RbLi2SbBr6 in #148, -1.6% biaxial strain parallel to (0001) | HSE | calculated smallest direct gap 3.796 eV | energy relative to the unstrained cell 1.876 meV/atom | mean in-plane stress, positive in tension -0.553 GPa
SrSnSSe in #123, in the SrPbSSe lattice | DFT-LDA | calculated smallest direct gap 0.196 eV
LaHO2 in P21/m | HSE | calculated smallest direct gap 5.649 eV
NaYS2 in #166 | HSE | calculated smallest direct gap 4.154 eV
HgBe3S2Se2 in Pmm2, +1.6% biaxial strain in the (001) plane | DFT-LDA | calculated smallest direct gap 1.554 eV
Cd3BiBr2Cl in Pm | sX-LDA | calculated smallest direct gap 0.289 eV
Na4Au2PAs in #38 | evGW0@r2SCAN | calculated smallest direct gap 0.677 eV
MgZnTe2 in #115, +0.5% biaxial strain parallel to (100) | r²SCAN | calculated smallest direct gap 2.053 eV
BaB2PbO6 in #148 | GGA-PBEsol | calculated smallest direct gap 2.539 eV
PNSe in #24 | HSE | calculated smallest direct gap 2.984 eV
Na2CsNbO4 in #121, in the Na2TlNbO4 lattice | HSE | calculated smallest direct gap 5.636 eV
Ba3SrO4 in Pm-3m, +3% shear strain between [110] and [001] | DFT-LDA | calculated smallest direct gap 1.789 eV
Cd4S2SeTe in #160, +1.5% strain along the [1-100] axis, no transverse cell relaxation | r2SCAN0+SOC | calculated smallest direct gap 1.349 eV | energy relative to the unstrained cell 1.616 meV/atom | uniaxial stress, positive in tension 1.216 GPa
Al2PAs in #166, in the Ga2PAs lattice | AM05 | calculated smallest direct gap 0.584 eV
TeO2 in #43 | WC | calculated smallest direct gap 3.780 eV [experimental value: TeO2 (alpha-TeO2 (paratellurite), P41212): smallest direct gap 3.79 eV (powder, diffuse reflectance spectroscopy)]
Hf3TiO8 in #121 | DD-RSH-CAM | calculated smallest direct gap 6.716 eV